First-principles data

- orthorhombic carbon dioxide [Pnma, No. 62]: rVV10 modulus of rigidity (Hill average) 4.10 GPa, isotropic Young's modulus in the Voigt–Reuss–Hill (VRH) scheme 10.76 GPa, Hill-averaged Poisson ratio 0.312 [lab value: CO2 (Pa-3): Poisson's ratio = 0.26 (80 K); CO2 (solid, Pa-3): Young's modulus = 13.12 GPa (80 K)]
- tetragonal CuNb2Sb3 [P-4m2, No. 115]: PBEsol lowest ω_opt(Γ) (< 0 if imaginary) 91.66 cm⁻¹
- orthorhombic CrPt [Pmma, No. 51], lattice parameters set to VPt values: r2SCAN transverse acoustic velocity v_T in polycrystalline form 2.729 km/s, θ_D^el 375.2 K
- cubic tantalum monoarsenide [Fm-3m, No. 225]: r2SCAN volume 18.0 Å^3/atom
- PtAl4Sn [P4/mmm]: PET-OMat-S (machine-learned potential) c44 12.04 GPa, Hill-averaged Poisson ratio 0.411, polycrystalline longitudinal sound velocity 4.104 km/s, transverse acoustic velocity v_T in polycrystalline form 1.598 km/s, θ_D^el 198.0 K
- orthorhombic Au2Ag6As [Immm, No. 71], lattice parameters set to Au2Ag6Sb values: PET-OMAD-S (machine-learned potential) modulus of rigidity (Hill average) 25.34 GPa, isotropic Young's modulus in the Voigt–Reuss–Hill (VRH) scheme 69.72 GPa, Hill-averaged Poisson ratio 0.376, polycrystalline longitudinal sound velocity 3.299 km/s, transverse acoustic velocity v_T in polycrystalline form 1.472 km/s, θ_D^el 190.1 K
- cubic IrRuZnGa [F-43m, No. 216], (110)-plane biaxial strain: +2%: MS2 DOS near E_F (about ±0.2 eV) 0.912 states/eV per atom, mean Fermi velocity ⟨v_F⟩ 4.449 10⁵ m/s
- Pt8Li [I4/mmm]: r2SCAN bulk modulus 242 GPa
- orthorhombic Ti3NbCN2 [Imm2, No. 44]: PBEsol DOS near E_F (about ±0.2 eV) 0.559 states/eV per atom
- monoclinic Sn2Ge3O8 [C2/m, No. 12]: PBEsol formation energy from the elements -1.63 eV per atom
- P3Se4 [R-3m]: LDA (remark: doubtful: it includes the strain energy of another functional's geometry) formation energy from the elements 0.09 eV per atom
- orthorhombic Co3Pt2PdNi2 [Pmmm, No. 47], uniaxial strain ∥ [001]: +2.4%: r2SCAN calculated band gap 0.00 eV
- tetragonal CuZnHgBSe4 [I-4, No. 82]: HSE06 lattice parameter a 5.654 Å, unit cell dimension c 10.55 Å, density 6.458 g/cm3, ⟨d_NN⟩ 2.243 Å
- Hf4Ti2SiGe3 [Amm2], -2.4% uniaxial strain along [100]: HSE06 DOS near E_F (about ±0.2 eV) 0.537 states/eV per atom, strain energy 6.278 meV per atom, longitudinal stress in uniaxial tension (+) or compression (−) -4.811 GPa
- defect chalcopyrite manganese selenogallate, moments alternating up-down-up-down: HSE06 net magnetization 0.00 Bohr magnetons per atom
- cubic UCo4Sn [F-43m, No. 216], uniaxial strain ∥ [111]: +0.5%: PBEsol+SOC volume 13.5 Å^3/atom
- RbYO2 [P63/mmc], at 10 GPa: HSE06+BSE n(589 nm) with excitonic effects 2.027
- orthorhombic Fe4O5 [Cmcm, No. 63]: r2SCAN+rVV10 (remark: not the ground state) DOS near E_F (about ±0.4 eV) 0.371 states/eV per atom, DOS spin polarization near E_F -99.71 %, maximum atom-resolved spin moment 3.906 μB
- orthorhombic Mg2Zn5O7 [Imm2, No. 44], Imm2 ordering, 29% unlike pairs: MACE-MPA-0 (machine-learned potential) formation energy from the elements -1.91 eV per atom
- hexagonal Zr4C2PSe [P-6m2, No. 187], lattice parameters set to Ti4C2PSe values: HSE06 DOS near E_F (about ±0.2 eV) 0.277 states/eV per atom, modulus of rigidity (Hill average) 191.9 GPa, isotropic Young's modulus in the Voigt–Reuss–Hill (VRH) scheme 496.9 GPa, c11 557.5 GPa, c12 279.7 GPa, c13 332.4 GPa
- trigonal Pt2In3 [P-3m1, No. 164]: HSE12s volume 20.0 Å^3/atom
- AgHgPS2O2 [C2]: MACE-MPA-0 (machine-learned potential) modulus of rigidity (Hill average) 8.17 GPa, isotropic Young's modulus in the Voigt–Reuss–Hill (VRH) scheme 22.06 GPa, Hill-averaged Poisson ratio 0.351, polycrystalline longitudinal sound velocity 2.661 km/s, transverse acoustic velocity v_T in polycrystalline form 1.276 km/s, θ_D^el 155.8 K
- FePt6Ni [P4/mmm]: MACE-MPA-0 (machine-learned potential) volume 14.8 Å^3/atom
- orthorhombic Hf6Co4Cu5Au [Amm2, No. 38], uniaxial strain ∥ [001]: -0.8%: HSE06 calculated band gap 0.00 eV
- monoclinic AgAuPbO2 [C2/c, No. 15]: LDA (remark: doubtful: it relaxed to a cell whose proportions differ from the given one's by over 8%) lowest ω_opt(Γ) (< 0 if imaginary) 31.60 cm⁻¹
- orthorhombic GaBiTe [Pnma, No. 62]: PET-OMat-S (machine-learned potential) (remark: doubtful: it relaxed to a cell whose proportions differ from the given one's by over 8%) bulk modulus 18 GPa
- tetragonal Pb2SnSiSb4 [I-4, No. 82]: TM formation energy from the elements 0.12 eV per atom
- CuScSeTe [R3m]: PET-OMat-S (machine-learned potential) modulus of rigidity (Hill average) 8.47 GPa, isotropic Young's modulus in the Voigt–Reuss–Hill (VRH) scheme 24.05 GPa, c11 78.39 GPa, c12 52.50 GPa, c13 34.61 GPa, c33 59.12 GPa
- rhombohedral HfV3O6 [R-3, No. 148], (0001)-plane biaxial strain: -2.4%: HSE06 calculated minimum direct energy gap 2.519 eV, strain energy 12.84 meV per atom, average in-plane stress (tensile positive) -7.156 GPa
- InNi8CuSn2 [P3m1]: HSE06 DOS near E_F (about ±0.4 eV) 0.447 states/eV per atom
- orthorhombic PdCo2PtGe2 [Amm2, No. 38]: HSE06 (remark: doubtful: it includes the strain energy of another functional's geometry) formation energy from the elements -0.37 eV per atom
- Zr3FeSe6 [R-3]: PET-OMat-S (machine-learned potential) volume 22.7 Å^3/atom